Simulation summary

r2SCAN run on La5Rh2Ge (space group Fmmm), As_Ge defect, 1 in 4 finished: substitution energy = -1.14 eV
r2SCAN run on Ag3TeS3 (space group P2_1/m), (001) slab, 8.1 Å film finished: density of states within about 0.2 eV of the Fermi level = 0.288 states/eV per atom
PBEsol run on SnZnO2 (space group Pm) finished: computed band gap = 0.92 eV
WC run on TiV5 (space group P2/m) finished: density of states within about 0.4 eV of the Fermi level = 1.629 states/eV per atom
PBEsol run on wurtzite-stannite Ag2ZnGeS4 finished: hole mass (harmonic mean over directions) = 0.358 m_e, shear modulus (Hill average) = 21.54 GPa, Young's modulus (Hill average) = 58.48 GPa, Poisson's ratio (Hill average) = 0.357, longitudinal speed of sound in a polycrystal = 4.496 km/s
PBEsol run on EuZn2Ge2 (space group I4/mmm) finished: density = 7.543 g/cm³, mean distance to the nearest neighbour = 2.660 Å, mean distance from Ge to its 5 nearest neighbours = 2.531 Å
r2SCAN run on Mg3PtAu2 (space group P4/mmm), (110) slab, 4.5 Å film (remark: doubtful) finished: density of states within about 0.2 eV of the Fermi level = 0.479 states/eV per atom
r2SCAN run on La6Sn3O2 (space group I4/mmm), (101) slab, 9.5 Å film finished: work function = 2.07 eV
r2SCAN run on ZnGeAs2 (space group Ama2) finished: volume = 22.7 Å³ per atom [measured: ZnGeAs2 (I-42d): volume 22.40 Å³/atom (diffraction)]
MS2 run on BeGeAs2 (space group I-42d), (110) slab, 3.8 Å film finished: ionization potential = 5.58 eV
PBEsol run on Ca4In8O15N (space group P1) finished: computed widest gap near the Fermi level = 0.756 eV, computed gap between filled and empty levels = 0.300 eV
TM run on MgHfAs2 (space group R-3m) (remark: doubtful: it includes the strain energy of another functional's geometry) finished: energy of formation = -0.80 eV per atom
r2SCAN run on NbWGeSi3 (space group P4mm), neutral W_Nb defect, 24-atom cell finished: density of states within about 0.4 eV of the Fermi level = 0.230 states/eV per atom
LAK run on Ag2SiS3 (space group Cmc2_1), (100) slab, 17.1 Å film (remark: doubtful: it includes the strain energy of another functional's geometry) finished: surface energy = 0.24 J/m²
HSE06 run on In4AlAs4Sb (space group I-4m2), neutral In_As defect (next to 4 In), 30-atom cell finished: computed widest gap near the Fermi level = 0.260 eV, computed gap between filled and empty levels = 0.000 eV
LDA run on ScCuSSe (space group C2/m), (001) slab, 11.7 Å film (remark: doubtful: it includes the strain energy of another functional's geometry) finished: surface energy = 0.40 J/m²
r²SCAN+rVV10 run on chalcopyrite-type ZnGeP2, Ni_Zn defect, 1 in 8 finished: substitution energy = 0.80 eV
HISS run on RbK2SbBr6 (space group R3), S_Br defect (site 2 of 2), 1 in 18 finished: computed widest gap near the Fermi level = 2.754 eV, computed gap between filled and empty levels = 1.128 eV, net spin moment of the cell = 1 μB, largest spin moment on one atom = 0.175 μB
optB86b-vdW run on CaPtSb (space group Pnma) finished: density of states within about 0.4 eV of the Fermi level = 0.404 states/eV per atom
r2SCAN run on SnGe5Te6 (space group Pm), neutral V_Ge defect (site 3 of 3), 24-atom cell finished: mean outward shift of the defect site's first shell of neighbours = 0.069 Å, largest shift of a host atom = 0.212 Å
N12-SX run on TaTiMoAl8Ni (space group P3m1) finished: computed band gap = 0.00 eV
r2SCAN run on γ-MnP4, Ru_Mn defect (site 2 of 2), 1 in 8 finished: computed widest gap near the Fermi level = 0.610 eV, computed gap between filled and empty levels = 0.610 eV [measured: undoped MnP4 (monoclinic 8-layer (8L), C2/c): band gap 0.28 eV (single crystal, thermal gap, twice the resistivity activation energy, resistivity vs temperature)]
PBEsol run on Pt2Cu (space group Cmcm), (001) slab, 3.9 Å film finished: work function = 5.55 eV
r²SCAN+D3(BJ) run on Sc5Ag4Al (space group P4/mmm), (110) slab, 4.8 Å film finished: work function = 3.71 eV